orthorhombic RbBiClF3 [Pbca, No. 61] | G0W0 with spin-orbit coupling | computed band gap: 6.64 eV
tetragonal ScInS3 [I4_1/amd, No. 141] | r2SCAN+rVV10 | computed band gap: 1.83 eV
rhombohedral La3ScO6 [R-3, No. 148] | r2SCAN+rVV10 | computed band gap: 4.45 eV
Os2Si [Pnma] | HSE | computed band gap: 0.00 eV
rhombohedral KCd2Zn2P3 [R-3m, No. 166] | HSE | computed band gap: 0.24 eV
In2O3 [Pbcn] | evGW0 | computed band gap: 2.81 eV [expt.: In2O3 (Ia-3): band gap = 2.62 eV (single crystal, indirect forbidden transition, optical absorption)]
monoclinic ordered CuBTe0.5S1.5 [C2, No. 5] | r²SCAN | computed band gap: 1.42 eV
tetragonal Cr8Hf7MoF48 [I4/mmm, No. 139] | PBE0 | computed band gap: 2.20 eV
B-type Sm2O3 | HSE (remark: 4f levels left out) | computed band gap: 5.26 eV [expt.: Sm2O3 (B-form, C2/m): optical gap = 5.04 eV (film, 298 K, UV absorption edge)]
KBiGeS4 [P21/c] | r²SCAN | computed band gap: 2.28 eV
orthorhombic CrOCl [Pmmn, No. 59] | HSE | computed band gap: 3.31 eV [expt.: band gap = 3.2 eV]
triclinic Cu2HgSiTe2Se2 [P1, No. 1] | r²SCAN | computed band gap: 0.49 eV
ZnInGeAs3 [I-42d] | r²SCAN | computed band gap: 0.24 eV
triclinic ordered Hf0.5Zr0.5O2 [P-1, No. 2] | HSE | computed band gap: 5.38 eV
tetragonal AgCuHgGeS4 [I-4, No. 82] | r²SCAN | computed band gap: 0.28 eV
tetragonal SrAg8In4 [I4/mmm, No. 139] | r²SCAN | computed band gap: 0.00 eV
rhombohedral NiSi64 [R-3m, No. 166] | HSE | computed band gap: 0.89 eV
shandite-type Ni3Sn2S2 [R-3m, No. 166] | HSE06 with spin-orbit coupling | computed band gap: 0.00 eV [expt.: band gap = 0 eV (metallic, no gap)]
monoclinic ordered CuInSe0.5S1.5 [C2, No. 5] | DD-r2SCANH with spin-orbit coupling | computed band gap: 0.93 eV [expt.: CuInSe0.5S1.5 (alloy, I-42d): band gap = 1.33 eV (film, 295 K, optical transmission)]
orthorhombic MnV2O5 [Cmcm, No. 63] | r2SCAN+U | computed band gap: 1.05 eV
tetragonal AgBSe2 [I-42d, No. 122], start: r²SCAN | GW (G₀W₀@r2SCAN) | computed band gap: 2.81 eV
Y16C7NS8 [P-1] | HSE | computed band gap: 0.00 eV
tetragonal In2TeS4 [P4_2/mcm, No. 132] | DD-r2SCANH with spin-orbit coupling | computed band gap: 2.42 eV
rhombohedral BiAlO3 [R3c, No. 161] | HSE | computed band gap: 4.14 eV